Computed values

With PBEsol+U, we obtain for MgZnO2 [R-3m] (+1.6% uniaxial strain along [0001], other dimensions held) a computed minimum direct band gap of 2.721 eV. In experiments on MgZnO2 (alloy, P63mc), the band gap is 4.5 eV (film).
With SG4, we obtain for MgBaSe2 [P63/mmc, #194] an enthalpy of formation of -1.53 eV/atom.
Calculations on alpha-KrF2 (at 4 gigapascals) with r²SCAN+rVV10 yield an average volume per atom of 15.1 Å^3/atom.
With PBEsol, we obtain for AlGaNP [R3m, #160] (biaxially strained by -0.5% in the (0001) plane) a frequency of the lowest Γ-point optical mode (negative values denote imaginary frequencies) of 115.8 cm-1.
With PET-OMat-S (machine-learned potential), we obtain for Al3Ga3Sb4As2 [P3m1, #156] (remark: without LO-TO splitting) a maximum zone-center phonon frequency (no LO-TO splitting) of 326 cm-1.
Calculations on MoHfGe [Pnma, #62] (biaxially strained by +1.5% in the (100) plane) with HSE06 yield an average volume per atom of 17.3 Å^3/atom.
Calculations on 3C-SiC [F-43m] (+0.5% biaxial strain in the (111) plane) with PBEsol yield an average volume per atom of 10.4 Å^3/atom. In the lab, unstrained SiC (F-43m) shows a volume of 10.35 Å³/atom (diffraction).
With r2SCAN, we obtain for Fe6SbSi [P4/mmm, #123] (remark: doubtful: it relaxed to a cell whose proportions differ from the given one's by over 8%) a compression modulus of 115 GPa.
Calculations on BiIn4N3 [P-43m, #215] with r2SCAN yield a mass per unit volume of 7.339 g/cc, a mean distance to the closest neighbouring atom of 2.318 Å, a lattice constant a of 5.437 Å, an average distance from N to its 4 nearest neighbors of 2.265 Å and an average distance from Bi to its 4 nearest neighbors of 2.686 Å.
Calculations on ZnAg2SiSSe3 [Cm, #8] with r2SCAN (remark: doubtful) yield a hole effective mass m_h* harmonically averaged over directions of 0.786 m0.
With LDA, we obtain for SrLaAg2As2 [P-3m1] a density of states within about 0.2 eV of the Fermi energy of 0.395 states/eV per atom.
With PBEsol, we obtain for Be4S3O [Cm, #8] an electron effective mass of 0.71 m0.
Calculations on ordered Na0.5Li1.5O [P-4m2, #115] with PET-MAD-S 1.6+D3(BJ) (machine-learned potential) yield a frequency of the lowest Γ-point optical mode (negative values denote imaginary frequencies) of 137.5 cm-1.
With HSE06, we obtain for LiSi2P3 [Imm2, #44] (under +1.5% shear between [001] and [100]) a mean distance to the closest neighbouring atom of 2.247 Å, a d_min(P–first shell) of 2.190 Å and a maximum distance from P to its first-shell neighbors of 2.458 Å.
Calculations on NiNb4 [C2/m, #12] (same cell size and shape as Nb4Pd) with r2SCAN (remark: without LO-TO splitting) yield a maximum zone-center phonon frequency (no LO-TO splitting) of 210 cm-1.
Calculations on RhRu2 [I4/mmm, #139] with PBEsol+DMFT yield a maximum dynamically screened moment of a d shell in the paramagnetic state of 0.130 μ_B, a maximum instantaneous local moment of a d shell of 1.604 μ_B and a quasiparticle mass enhancement factor m*/m_b of 1.210.
With PBEsol, we obtain for Ta3NbRh4 [I4/mmm] a density of states within about 0.2 eV of the Fermi energy of 0.767 states/eV per atom, a VRH shear modulus G of 95.21 GPa, a Hill-averaged Young's modulus of 254.3 GPa, a C11 of 421.9 GPa, a C12 of 145.0 GPa and a C13 of 189.5 GPa.
With PBEsol, we obtain for SnAuCo [I4/mmm, #139] a frequency of the lowest Γ-point optical mode (negative values denote imaginary frequencies) of 73.37 cm-1.
With LDA, we obtain for ordered SnS0.5Te1.5 [P-3m1, #164] (same cell size and shape as Mo2STe3) a density of states within about 0.4 eV of the Fermi energy of 0.604 states/eV per atom.
With SevenNet-l3i5 (machine-learned potential), we obtain for TiMnAu4 [C2/m] a VRH shear modulus G of 20.61 GPa, a Hill-averaged Young's modulus of 58.34 GPa, a Poisson's ratio ν_H in the Hill approximation of 0.416, a longitudinal sound velocity v_l (polycrystalline) of 3.163 km/s, a v_t (polycrystal) of 1.202 km/s and a Debye temperature Θ_D from the average sound velocity of 157.0 K.
Calculations on SrRhSi6 [P4/mmm] with WC yield an average volume per atom of 17.1 Å^3/atom.
Calculations on Ag2UO4 [I4/mmm] with r2SCAN yield a computed band gap of 1.42 eV.
With PET-MAD-S 1.6 (machine-learned potential), we obtain for ScY4 [I4/m, #87] a VRH shear modulus G of 15.55 GPa, a Hill-averaged Young's modulus of 40.91 GPa, a C11 of 53.21 GPa, a C12 of 25.58 GPa, a C13 of 31.86 GPa and a C33 of 48.35 GPa.
Calculations on CeLiS2 [R-3m, #166] with r2SCAN yield a net spin moment of 0.25 μ_B/atom.
Calculations on PbTiBa2O6 [Fm-3m, #225] with MACE-MPA-0 (machine-learned potential) (remark: without LO-TO splitting) yield a maximum zone-center phonon frequency (no LO-TO splitting) of 691 cm-1.
Calculations on Mo2Ag2Cu [I4mm] (+0.8% uniaxial strain along [001]) with EAM (force field) (remark: doubtful: it relaxed to a cell whose proportions differ from the given one's by over 8%) yield a frequency of the lowest Γ-point optical mode (negative values denote imaginary frequencies) of 70.59 cm-1.
With HSE06, we obtain for Sn3ScLu2O6 [C2/m, #12] an average volume per atom of 16.0 Å^3/atom.
With r2SCAN, we obtain for Sn7Ge [Cm] (at 2 GPa) an average volume per atom of 32.3 Å^3/atom.
Calculations on FeScB2O6 [R-3, #148] with LDA+U (remark: not the ground state) yield a max. atomic spin moment m_s of 4.303 μ_B.
Calculations on L21 GaIr2Mn with PET-OMat-S (machine-learned potential) (remark: without LO-TO splitting) yield a maximum zone-center phonon frequency (no LO-TO splitting) of 232 cm-1.
With r2SCAN, we obtain for NiSe [Fm-3m] an average volume per atom of 15.2 Å^3/atom. In the lab, NiSe (P63/mmc) shows a volume of 15.51 Å³/atom (diffraction).
Calculations on CdLiRbS2 [I-4m2, #119] with r2SCAN yield a hole effective mass m_h* harmonically averaged over directions of 0.891 m0.